## RbHg2ScTe4 (space group I222)
DSH results
theoretical E_g^dir: 2.694 eV

## AgAlS2 (space group Pna21), +3% uniaxial strain along [001]
HSE06 results
theoretical E_g^dir: 3.170 eV
E_strain: 5.259 meV/atom
applied uniaxial stress (σ > 0 for tension): 2.672 GPa
measured: unstrained AgAlS2 (chalcopyrite, I-42d): band gap = 3.13 eV

## BaSn2O3 (space group No. 15), at 1 GPa
HSE06 results
theoretical E_g^dir: 2.272 eV

## MnSe (manganese selenide) (space group No. 164)
mTASK results
theoretical E_g^dir: 3.016 eV
measured: MnSe (F-43m): band gap = 3.4 eV (film)

## CS2 (space group Cmce)
HSE06+D3 results
theoretical E_g^dir: 4.255 eV
hole effective mass (harmonic mean over directions): 1.620 mₑ
median energy of optical transitions: 5.285 eV

## Cd7BeSeTe7 (space group No. 160)
HSE06 results
theoretical E_g^dir: 1.218 eV

## FeBr3 (space group R-3), at 0.5 GPa
rVV10 results
theoretical E_g^dir: 0.471 eV

## CH4N2O (space group No. 18), at 1 GPa
HSE06+D3(BJ) results
remark: doubtful: it relaxed to a cell whose proportions differ from the given one's by over 8%
theoretical E_g^dir: 7.201 eV
hole effective mass (harmonic mean over directions): 3.041 mₑ

## Rb5AgO2Se (space group No. 123)
HSE06 results
theoretical E_g^dir: 2.470 eV

## Kr (krypton) (space group No. 194)
B3PW91 results
theoretical E_g^dir: 9.222 eV
measured: Kr (solid, Fm-3m): band gap = 11.7 eV (from Wannier series limit, n=2 and 3 lines, optical exciton series)

## HfSe2 (hafnium diselenide) (space group No. 205)
optPBE-vdW results
theoretical E_g^dir: 0.274 eV
measured: HfSe2 (1T, P-3m1): smallest direct gap = 2.02 eV (reflectivity)

## C3H6N2S (space group No. 14)
HISS results
remark: doubtful: the cells may differ in a second way, such as a distortion that only some of them made, so their differences needn't come from the stated change
theoretical E_g^dir: 5.502 eV